Calculated properties

Pb2HfZrO6 in R3m, at 6 GPa
functional: DFT (PBE)
dilatation ΔV/V: -4.245 %

TiZrSr$_2$O$_6$ in Fm-3m
functional: DFT (PBE)
mass per unit volume: 5.124 g/cc
⟨d$_{NN}$⟩: 2.161 Å
cell parameter a: 8.102 Å
shortest Ti–X distance (X any atom): 1.972 Å

AlLiO$_2$ in R-3m
functional: DFT (PBE)
mass per unit volume: 2.738 g/cc
⟨d$_{NN}$⟩: 1.808 Å
cell parameter a: 2.896 Å
cell length c: 16.52 Å
average distance from the Li site to its 2 nearest neighbors: 1.764 Å
expt.: AlLiO2 (phase not stated): density = 2.55 g/cm³

wurtzite GaN in P63mc
functional: DFT (PBEsol)
cell parameter a: 3.183 Å
cell length c: 5.186 Å
mass per unit volume: 6.109 g/cc
⟨d$_{NN}$⟩: 1.946 Å
expt.: a = 3.189, c = 5.184 Å (α), density = 6.15 g/cm³ (wurtzite)

MoWSe$_4$ in P-6m2
functional: DFT (LDA)
average volume per atom: 19.4 Å3/atom

hexagonal NiTe
functional: DFT (LDA)
average volume per atom: 17.3 Å3/atom
expt.: volume = 18.15 Å³/atom (diffraction)

Mo$_2$W$_2$S$_5$Se$_3$ in Pm, -1.2% [100] uniaxial strain
functional: PBE+D3(BJ)
longest center-to-vertex distance in the Mo coordination polyhedron: 2.527 Å
average strain perpendicular to the loading direction: 0.217 %

SnSiO$_4$ in C222$_1$, (001) biaxial strain, ε = -1%
functional: B3LYP
calculated E$_g$ (direct): 5.059 eV

PdPtCo2O4 in C2/m, +1.5% biaxial strain in the (100) plane
functional: DFT (PBEsol)
remark: doubtful
strain energy per atom: 5.301 meV/atom

In$_2$NAs in P3m1, (0001) biaxial strain, ε = -0.5%
functional: PBE+D3
DOS within ~0.2 eV of E$_F$: 0.207 states/eV per atom
strain energy per atom: 0.484 meV/atom
half-trace of the in-plane stress tensor (compression negative): -0.631 GPa

Ge$_3$Si in P-3m1, -0.8% [0001] uniaxial strain
functional: PET-OMAD-S (machine-learned potential)
average volume per atom: 21.9 Å3/atom

Mo$_3$HfTe$_8$ in Pm
functional: rVV10
mass per unit volume: 7.576 g/cc
⟨d$_{NN}$⟩: 2.801 Å
cell parameter a: 6.624 Å
lattice constant b: 3.583 Å
cell length c: 13.76 Å
conventional unit-cell parameter β: 93.58 deg

Zn$_2$SrGe$_2$ in I4/mmm
functional: DFT (PBEsol)
average volume per atom: 19.7 Å3/atom

Co5PdNi4 in P3m1, -2.25% biaxial strain in the (0001) plane
functional: EAM (force field)
average volume per atom: 11.2 Å3/atom

GaLiO$_2$ in Imma
functional: MACE-MPA-0 (machine-learned potential)
ΔE$_f$: -2.01 eV/atom

ZrTiO4 in C2/m, +1.6% uniaxial strain along [010]
functional: MACE-MPA-0+D3(BJ) (machine-learned potential)
average volume per atom: 13.7 Å3/atom

NiCo$_2$Ir in P2$_1$/m
functional: vdW-DF
magnetic moment per atom: 0.97 μB/atom

GaInN$_2$ in P3m1, under 4 GPa
functional: DFT (r2SCAN)
average volume per atom: 13.2 Å3/atom

WO$_3$ in P4/nmm, (110) biaxial strain, ε = -2%
functional: DFT (PBE)
cell parameter a: 5.296 Å
cell length c: 3.918 Å
mass per unit volume: 7.008 g/cc
⟨d$_{NN}$⟩: 1.822 Å
longest center-to-vertex distance in the W coordination polyhedron: 1.912 Å
expt.: unstrained WO3 (P21/c): density = 7.16 g/cm³ (crystalline, approximate); unstrained WO3 (tetragonal, P4/nmm): a = 5.25, c = 3.915 Å (above 700 °C)

SiGe in R-3m, +3% [11-20] uniaxial strain
functional: DFT (PBEsol)
strain energy per atom: 8.073 meV/atom
uniaxial stress σ (positive in tension): 3.950 GPa

beta-Sb2Te3 in C2/m
functional: PBE+D3(BJ)
average volume per atom: 30.8 Å3/atom
expt.: Sb2Te3 (R-3m): volume = 31.97 Å³/atom (302 K, diffraction)

4H-Ge, (0001) biaxial strain, ε = +1.5%
functional: GFN1-xTB (tight binding)
average volume per atom: 24.9 Å3/atom
expt.: unstrained Ge (Fd-3m): volume = 22.63 Å³/atom (diffraction)

ordered In₀.₅Ga₀.₂₅Al₀.₂₅N in Cm, +1.6% (001) biaxial strain
functional: GFN1-xTB (tight binding)
average volume per atom: 15.0 Å3/atom

Na$_2$TeCl$_3$Br$_3$ in R3m
functional: DFT (PBEsol)
mass per unit volume: 3.079 g/cc
⟨d$_{NN}$⟩: 2.684 Å
cell parameter a: 7.292 Å
cell length c: 18.26 Å
average distance from the Na site to its 12 nearest neighbors: 3.649 Å